DFT results

Q: What does HSE06+D3 give for AgAuN$_4$Te$_2$ in P$\bar{1}$ (ε = +1.5% along [010], all other strain components zero) (remark: without LO-TO splitting)?
A: The highest-frequency Γ mode without LO–TO splitting is 2547 cm^-1.

Q: What does MACE-MPA-0 (machine-learned potential) give for In$_3$GaAsSb$_3$ in Pm (remark: without LO-TO splitting)?
A: The highest-frequency Γ mode without LO–TO splitting is 203 cm^-1.

Task: estimate the DFT (PBEsol) result for NiGaO3 in P63/mmc (-1% biaxial strain in the (11-20) plane) (remark: without LO-TO splitting).
Answer: highest-frequency Γ mode without LO–TO splitting 723 cm^-1

Q: What does DFT (PBEsol) give for Be$_2$Zn$_2$TeSe$_3$ in Pm (biaxially strained by -1% in the (100) plane) (remark: without LO-TO splitting)?
A: The highest-frequency Γ mode without LO–TO splitting is 511 cm^-1.

Q: What does DFT (PBEsol) give for Pb$_3$Sn$_2$Se$_4$Te in R3m (+6.75% shear, axes [0001] and [1$\bar{1}$00]) (remark: without LO-TO splitting)?
A: The highest-frequency Γ mode without LO–TO splitting is 162 cm^-1.

Task: estimate the DFT (PBEsol) result for NaInSe$_2$ in R$\bar{3}$m (remark: without LO-TO splitting).
Answer: highest-frequency Γ mode without LO–TO splitting 201 cm^-1

Task: estimate the PET-OMat-S (machine-learned potential) result for corundum-type vanadium(III) oxide in R$\bar{3}$c (biaxially strained by -3.6% in the (10$\bar{1}$0) plane) (remark: without LO-TO splitting).
Answer: highest-frequency Γ mode without LO–TO splitting 685 cm^-1

Task: estimate the DFT (PBEsol) result for TiRhAl$_2$ in P$\bar{6}$m2 (remark: without LO-TO splitting).
Answer: highest-frequency Γ mode without LO–TO splitting 348 cm^-1

Measurements on Co2MnGa (Fm-3m) find a highest zone-centre phonon of 260 cm⁻¹ (film, room-temperature infrared reflectance and transmittance).
Q: What does r2SCAN meta-GGA give for Heusler Co2MnGa in Fm-3m (+0.8% uniaxial strain along [110]) (remark: without LO-TO splitting)?
A: The highest-frequency Γ mode without LO–TO splitting is 278 cm^-1.

Task: estimate the r2SCAN meta-GGA result for Rb$_2$CaZnF$_6$ in Fm$\bar{3}$m (at the lattice parameters of Rb$_2$CaCdF$_6$) (remark: without LO-TO splitting).
Answer: highest-frequency Γ mode without LO–TO splitting 415 cm^-1

Q: What does DFT (PBEsol) give for Hf$_2$CS in R3m (remark: without LO-TO splitting)?
A: The highest-frequency Γ mode without LO–TO splitting is 604 cm^-1.

Q: What does HSE06 hybrid DFT give for Hf$_2$Ti$_3$Ir in R$\bar{3}$m (remark: without LO-TO splitting)?
A: The highest-frequency Γ mode without LO–TO splitting is 360 cm^-1.